[LAK] BaTa2O6 (space group P-31m), Ru substituting for Ta, 16.7% Ru: calculated widest DOS gap near the Fermi level E_F = 2.054 eV, calculated energy gap between occupied and unoccupied states = 2.054 eV; vs expt.: undoped BaTa2O6 (orthorhombic): band gap 4.1 eV
[hybrid DFT (HSE06)] In5P3As2 (space group C2), Ga substituting for In (site 3 of 3), 1 in 20: calculated widest DOS gap near the Fermi level E_F = 1.117 eV, calculated energy gap between occupied and unoccupied states = 1.117 eV; vs expt.: In5P3As2 (alloy, F-43m): band gap 0.93 eV (film, 4 K, photoluminescence)
[hybrid DFT (HSE06)] CaB4O7 (space group Pmn21), Ga substituting for B (site 2 of 2), 1 in 16: calculated widest DOS gap near the Fermi level E_F = 8.066 eV, calculated energy gap between occupied and unoccupied states = 8.066 eV
[hybrid DFT (HSE06)] Ca6Sn2NF (space group Fm-3m), neutral Ca vacancy, 30-atom cell: calculated widest DOS gap near the Fermi level E_F = 0.275 eV, calculated energy gap between occupied and unoccupied states = 0.000 eV
[HSEsol] AgTl2I3 (space group #148): calculated widest DOS gap near the Fermi level E_F = 2.963 eV, calculated energy gap between occupied and unoccupied states = 2.963 eV
[DD-RSH-CAM] ordered Ga0.75Al0.25N (space group #42), neutral Al on the Ga site (Al_Ga) (site 1 of 3), 32 atoms/cell: calculated widest DOS gap near the Fermi level E_F = 4.314 eV, calculated energy gap between occupied and unoccupied states = 4.314 eV; vs expt.: Ga0.75Al0.25N (alloy): optical gap 4.2 eV (film, nanostructure, 10 K, approximate absorption edge, waveguide layer in GaN quantum dot heterostructure, photoluminescence excitation)
[hybrid DFT (HSE06)] Rb2PdI6 (rubidium hexaiodopalladate) (space group #87), neutral I vacancy (V_I) (5-fold site), 36 atoms/cell (remark: doubtful): calculated widest DOS gap near the Fermi level E_F = 0.793 eV, calculated energy gap between occupied and unoccupied states = 0.793 eV
[HLE17] CsNa2Bi (space group #164): calculated widest DOS gap near the Fermi level E_F = 0.553 eV, calculated energy gap between occupied and unoccupied states = 0.553 eV
[hybrid DFT (HSE06)] Cd3HgS4 (space group P-43m): calculated widest DOS gap near the Fermi level E_F = 1.649 eV, calculated energy gap between occupied and unoccupied states = 1.649 eV
[hybrid DFT (HSE06)] ordered Sn0.5Ge0.5Se0.25Te0.75 (space group #160): calculated widest DOS gap near the Fermi level E_F = 0.524 eV, calculated energy gap between occupied and unoccupied states = 0.524 eV
[hybrid DFT (HSE06)] ordered Ba0.8Ca0.2F2 (space group #87), neutral Ba vacancy (V_Ba), 30 atoms/cell: calculated widest DOS gap near the Fermi level E_F = 5.104 eV, calculated energy gap between occupied and unoccupied states = 2.970 eV, cell spin magnetic moment = 2 Bohr magnetons, largest on-site spin moment = 0.513 Bohr magnetons
[TASK] CsTaP2O8 (space group C2/m): calculated widest DOS gap near the Fermi level E_F = 4.565 eV, calculated energy gap between occupied and unoccupied states = 4.565 eV
[DD-RSH-CAM] Li2SrTa2O7 (space group #139), F atom occupying an O lattice site (F_O) (5-fold site), substitution level 1/14: calculated widest DOS gap near the Fermi level E_F = 3.944 eV, calculated energy gap between occupied and unoccupied states = 0.000 eV; vs expt.: undoped Li2SrTa2O7 (I4/mmm): band gap 3.9 eV (powder, diffuse reflectance)
[DD-PBE0] corundum-type indium(III) sulfide, Cr atom occupying an In lattice site (Cr_In), substitution level 1/12: calculated widest DOS gap near the Fermi level E_F = 1.378 eV, calculated energy gap between occupied and unoccupied states = 1.378 eV, cell spin magnetic moment = 3 Bohr magnetons, largest on-site spin moment = 2.955 Bohr magnetons; vs expt.: undoped In2S3 (β, I41/amd): band gap 2.0 eV (direct)
[DFT (PBEsol)] ordered Ga0.75Al0.25P0.75As0.25 (space group #25): calculated widest DOS gap near the Fermi level E_F = 1.296 eV, calculated energy gap between occupied and unoccupied states = 1.296 eV
[hybrid DFT (HSE06)] SrY2O4 (strontium yttrium oxide) (space group #63), Na atom occupying a Sr lattice site (Na_Sr), 16.7% Na substitution: calculated widest DOS gap near the Fermi level E_F = 4.308 eV, calculated energy gap between occupied and unoccupied states = 0.000 eV, cell spin magnetic moment = 1 Bohr magnetons, largest on-site spin moment = 0.148 Bohr magnetons; vs expt.: undoped SrY2O4 (Pnma): band gap 6.1 eV (vacuum-ultraviolet reflectance)
[hybrid DFT (HSE06)] AlNbO4 (aluminium niobate) (space group #3), F atom occupying an O lattice site (F_O) (site 4 of 6), substitution level 1/24: calculated widest DOS gap near the Fermi level E_F = 2.538 eV, calculated energy gap between occupied and unoccupied states = 2.141 eV, cell spin magnetic moment = 1 Bohr magnetons
[hybrid DFT (HSE06)] MgCdSSe (space group Pm), Br substituting for S (next to 3 Cd and 1 Mg), 1 in 8: calculated widest DOS gap near the Fermi level E_F = 2.314 eV, calculated energy gap between occupied and unoccupied states = 0.000 eV
[hybrid DFT (HSE06)] AcOH (space group #166): calculated widest DOS gap near the Fermi level E_F = 4.425 eV, calculated energy gap between occupied and unoccupied states = 4.425 eV
[DD-RSH-CAM] ordered Cd0.4Zn0.6Se0.4Te0.6 (space group #8), S atom occupying a Se lattice site (S_Se) (next to 2 Cd and 2 Zn), substitution level 1/6: calculated widest DOS gap near the Fermi level E_F = 1.973 eV, calculated energy gap between occupied and unoccupied states = 1.973 eV
[DFT (r2SCAN)] orthorhombic copper germanate (space group #51), Sn atom occupying a Cu lattice site (Sn_Cu), substitution level 1/6 (remark: not the ground state; doubtful: the moment doesn't fit the electron count, so bands are partly filled on this k-mesh): calculated widest DOS gap near the Fermi level E_F = 0.234 eV, calculated energy gap between occupied and unoccupied states = 0.000 eV; vs expt.: undoped CuGeO3 (orthorhombic chain germanate, Pmma): band gap 3.5 eV (optical absorption)
[SOGGA] Bi2Al4O9 (space group Pbam), Cr substituting for Al (4-fold site), 1 in 8 (remark: doubtful): calculated widest DOS gap near the Fermi level E_F = 1.131 eV
[hybrid DFT (HSE06)] La2Zr2O7 (space group Fd-3m), Zn substituting for Zr, 1 in 8: calculated widest DOS gap near the Fermi level E_F = 4.177 eV, calculated energy gap between occupied and unoccupied states = 0.385 eV, cell spin magnetic moment = 2 Bohr magnetons, largest on-site spin moment = 0.288 Bohr magnetons
[DD-RSH-CAM] orthorhombic magnesium metasilicate perovskite, Pt atom occupying a Mg lattice site (Pt_Mg), substitution level 1/8: calculated widest DOS gap near the Fermi level E_F = 5.924 eV, calculated energy gap between occupied and unoccupied states = 5.924 eV, cell spin magnetic moment = 2 Bohr magnetons, largest on-site spin moment = 1.385 Bohr magnetons; vs expt.: undoped MgSiO3 (enstatite, Pbca): band gap 8.8 eV (300 K, normal-incidence specular reflectance)